1. Cs2AgInCl6 double perovskite (Fm-3m): PBE0 computed smallest direct gap 3.011 eV
2. Ti2Mo2Co5Ni (P4/mmm): DFT-PBE formation energy -0.07 eV/atom
3. ordered Ba0.5Ca0.5Sb2O6 (P-31m), +1.6% biaxial strain in the (0001) plane, other dimensions held: MACE-MPA-0+D3(BJ) (machine-learned potential) energy relative to the unstrained cell 7.573 meV/atom, mean in-plane stress, positive in tension 4.982 GPa
4. Al3P2As (P3m1), -1.5% uniaxial strain along [1-100]: DFT-PBE computed band gap 1.34 eV
5. Ba4Nb2O9 (P-3m1): DFT-PBE formation energy -2.90 eV/atom
6. CaCuSe2 (P4/mmm): DFT (r2SCAN) (remark: doubtful) density of states within about 0.2 eV of the Fermi level 0.270 states/eV per atom, mean Fermi velocity 7.491 10⁵ m/s
7. ordered Ge0.625Si0.375 (R3m): GFN1-xTB (tight binding) volume 23.5 Å³/atom
8. SnZnO2 (P4mm), at 1.5 GPa: r2SCAN+D3(BJ) change in volume -3.748 %
9. La3Sc (Imm2), -2.4% uniaxial strain along [010]: DFT (r2SCAN) longest distance from Sc to its first shell of neighbours 3.740 Å, mean transverse strain 0.721 %
10. YScSi2O7 (C2), +1.5% biaxial strain in the (001) plane: DFT-PBE energy relative to the unstrained cell 3.497 meV/atom, mean in-plane stress, positive in tension 3.163 GPa
11. ordered Mg0.5Zn0.5O (P-6m2), +1.6% uniaxial strain along [0001]: revPBE+D3(BJ) (remark: without LO-TO splitting) highest zone-center phonon 531 cm-1
12. LiPdGa2 (Pm-3m): DFT (r2SCAN) formation energy -0.47 eV/atom
13. Mg3Cd4SeTe6 (Cm), +1% biaxial strain in the (001) plane: PBEsol+D3 computed smallest direct gap 1.413 eV
14. wurtzite GaP (P63mc), at 1.5 GPa: vdW-DF-cx computed band gap 1.44 eV [observed: GaP (P63mc): band gap = 2.19 eV (nanostructure, film, 10 K, photoluminescence excitation)]
15. ordered AlAs0.5Sb0.5 (R3m): DFT-PBEsol elastic constant C13 33.22 GPa, elastic constant C33 120.6 GPa, elastic constant C44 29.22 GPa
16. SnSi2O6 (C222): SevenNet-l3i5 (machine-learned potential) volume 16.6 Å³/atom
17. lead(II) iodide (PbI2), freestanding sheet: DFT (LDA) electron affinity 4.00 eV
18. ordered CdAl1.5In0.5Se4 (C2): DFT-PBE (remark: doubtful: it includes the strain energy of another functional's geometry) formation energy -0.75 eV/atom
19. Sn3SSe5 (P3m1), -1% biaxial strain in the (0001) plane: PBE+D3(BJ) strain normal to the (0001) plane 1.072 %
20. LiF (Fm-3m), -0.5% biaxial strain in the (001) plane: GW (G₀W₀@PBE) computed band gap 13.35 eV [observed: unstrained LiF (NaCl structure, Fm-3m): band gap = 13.6 eV]
21. VCrN2 (Pmm2): DFT-PBEsol density of states within about 0.2 eV of the Fermi level 0.492 states/eV per atom, mean Fermi velocity 2.577 10⁵ m/s
22. ordered InP0.5As0.5 (P-4m2), -2% biaxial strain in the (100) plane: B3PW91 computed band gap 1.28 eV
23. InAlAsSb (R3m): DFT-PBE density of states within about 0.2 eV of the Fermi level 0.468 states/eV per atom
24. ScYAl2O6 (R3): DFT-PBE computed band gap 4.77 eV